DFT results

| Formula | Symmetry | System | Theory | Remark | Result | expt. |
|---|---|---|---|---|---|---|
| magnesite (MgCO3) | R-3c | - | PBE0 | - | volume per atom 9 Å³ per atom | volume = 9.29 Å³/atom (diffraction) |
| LiCa2P | P6_3/mmc, #194 | - | HSE06 | - | computed bandgap energy 0.0 eV | - |
| LiCuHgCl4 | I-4, #82 | - | r2SCAN | - | volume per atom 25 Å³ per atom | - |
| Na3CaZnFe3O8 | P-4 | - | r2SCAN | the magnetic order is undecided | largest atomic magnetic moment 3.58 μ_B; μ_0M_s 0.27 T; energy gain of the FM state over the most stable alternative spin configuration -260 meV per magnetic atom | - |
| La2ZnPtO6 | P2_1/c, #14 | - | r2SCAN | - | mass density 8.34 g/cm³; formation energy ΔEcp relative to the most competing phases -35 meV atom⁻¹; crystal binding energy relative to isolated atoms 5.66 eV atom⁻¹ | - |
| Zn2SiS4 | I-42m, #121 | - | r2SCAN+rVV10 | - | volume per atom 20 Å³ per atom | - |
| Rb3Mo2I3Br6 | Cm, #8 | - | r2SCAN+rVV10 | - | largest atomic magnetic moment 2.05 μ_B; μ_0M_s 0.00 T | - |
| Sr2FeRuO6 | C2/m | - | PBE+U | - | largest atomic magnetic moment 3.81 μ_B; μ_0M_s 0.00 T; energy gain of the FM state over the most stable alternative spin configuration -104 meV per magnetic atom | - |
| NaTaO3 | R-3, #148 | - | HSE06 | - | computed bandgap energy 6.3 eV | NaTaO3 (Pnma): band gap = 3.91 eV |
| Pd3Sb | Fm-3m | - | r2SCAN | - | E_form -0.4 eV atom⁻¹ | - |
| NaTiMoO4 | P2/m, #10 | - | r2SCAN+U | - | magnetic moment per atom 0.0 Bohr magnetons per atom | - |
| BaGa2GeSe6 | P3, #143 | treated as non-magnetic | HSEsol | - | computed minimum vertical gap between the valence and conduction bands 2.34 eV; mass density 5.23 g/cm³ | BaGa2GeSe6 (alloy, R3): band gap = 2.22 eV; BaGa2GeSe6 (trigonal, R3): density = 5.201 g/cm³ (X-ray density) |
| ZnHfN2 | Pmc2_1, #26 | - | r2SCAN | - | mass density 8.46 g/cm³; crystal binding energy relative to isolated atoms 5.48 eV atom⁻¹ | - |
| CsCl-type GeTe | - | - | r2SCAN+D4 | - | mass density 6.74 g/cm³; total DOS at the Fermi energy 0.67 per eV per atom | GeTe (R3m): density = 6.2 g/cm³ |
| ArThSn2O4 | P4/mmm, #123 | - | r2SCAN+rVV10 | - | magnetic moment per atom 0.0 Bohr magnetons per atom | - |
| SbPCl10 | P4/n, #85 | - | r2SCAN+D4 | - | computed minimum vertical gap between the valence and conduction bands 2.41 eV | - |
| Gd2MgCu2 | P4/mbm | - | r2SCAN | - | magnetic moment per atom 3.1 Bohr magnetons per atom | - |
| Na3AgCrO5 | P21/m | - | r2SCAN+U | - | magnetic moment per atom 0.0 Bohr magnetons per atom | - |
| AlO(OH) | P2_12_12_1, #19 | - | GW (G0W0 from r2SCAN) | - | computed bandgap energy 9.5 eV | - |
| EuAg4Al | P-6m2, #187 | - | r2SCAN | - | E_form -0.2 eV atom⁻¹ | - |
| Mn2Th4As3N4 | I4/mmm, #139 | transition: Néel | PBE linear response | - | θCW (linear response) -481 K; spin-wave bandwidth (linear response) 138 meV | - |
| VSiB | Pmmm, #47 | - | r2SCAN | - | mass density 4.98 g/cm³; formation energy ΔEcp relative to the most competing phases 23 meV atom⁻¹; crystal binding energy relative to isolated atoms 5.78 eV atom⁻¹; total DOS at the Fermi energy 0.26 per eV per atom | - |
| Hf3As2S4 | P-3m1 | - | HSE06 | - | computed bandgap energy 0.0 eV | - |
| LiMgPdSb | F-43m, #216 | - | PBE | - | computed bandgap energy 0.0 eV | - |
| Cs2PtBr6 | Fm-3m | no spin | PBE | - | mass density 4.62 g/cm³; crystal binding energy relative to isolated atoms 2.76 eV atom⁻¹ | - |
| LiPF6 | Fm-3m | - | r2SCAN0 | - | magnetic moment per atom 0.0 Bohr magnetons per atom | - |
| Si15H4 | F-43m, #216 | - | PBE | - | E_form 0.1 eV atom⁻¹ | - |
| Mn4Fe3Rh2 | P-3m1, #164 | - | r2SCAN | - | mass density 8.18 g/cm³; formation energy ΔEcp relative to the most competing phases 110 meV atom⁻¹; crystal binding energy relative to isolated atoms 4.35 eV atom⁻¹; total DOS at the Fermi energy 0.53 per eV per atom | - |
| TlAgCd2Te3 | R3m | - | r2SCAN+rVV10 | - | volume per atom 32 Å³ per atom | - |
| LiNbO3 | P2_1/m, #11 | - | r2SCAN+rVV10 | - | mass density 4.27 g/cm³; crystal binding energy relative to isolated atoms 6.18 eV atom⁻¹ | LiNbO3 (R3c): density = 4.648 g/cm³ (single crystal, 298 K, congruent composition, Li/Nb = 0.940) |
| SiAs2O5 | P-42_1m, #113 | - | HSE06 | - | computed minimum vertical gap between the valence and conduction bands 4.74 eV | - |
| Ti3Re3Si2B | P3 | - | r2SCAN | - | computed bandgap energy 0.0 eV | - |